Computed values

HSE predicts that Co(SCN)2 (cobalt thiocyanate) in C2/m, #12 has a theoretical band gap of 3.1 eV. Experimentally, Co(SCN)2 (C2/m) has a band gap of 3.2 eV (powder, diffuse reflectance). r²SCAN gives Pr2HgO2 in I4/mmm, #139 (remark: 4f levels left out) a theoretical band gap of 0.0 eV. HSE gives Li2B2S5 in C2/c, #15 a theoretical band gap of 3.4 eV. GW (G0W0 from r2SCAN) gives 8H-silicon carbide a theoretical band gap of 3.0 eV. In experiments on SiC (P63mc), the band gap is 2.86 eV (8H, indirect, exciton gap). rev-vdW-DF2 gives Ba3PbCl4F4 in P4mm, #99 a theoretical band gap of 4.9 eV. HSE gives Mn2CrO4 in C2/c, #15 a theoretical band gap of 2.6 eV. r2SCANh gives SrIn2O4 (strontium indate) in P6_3, #173 a theoretical band gap of 2.6 eV. In experiments on SrIn2O4 (tunnel structure, Pnma), the band gap is 3.6 eV. HSE06+D3 gives Ag2SnTe2Se in Cmc21 a theoretical band gap of 0.7 eV. HSE gives Ba4Ga2O7 in P2_1/c, #14 a theoretical band gap of 5.0 eV. HSE predicts that Os2Sn3 in Pbcn, #60 has a theoretical band gap of 0.7 eV. r2SCANh predicts that NaErMo2O8 in I-4, #82 (remark: 4f levels left out) has a theoretical band gap of 4.4 eV. Experiment gives NaErMo2O8 (tetragonal, I41/a) an optical gap of 3.69 eV (ceramic, diffuse reflectance). r²SCAN gives HoCd2 in P6/mmm, #191 (remark: 4f levels left out) a theoretical band gap of 0.0 eV.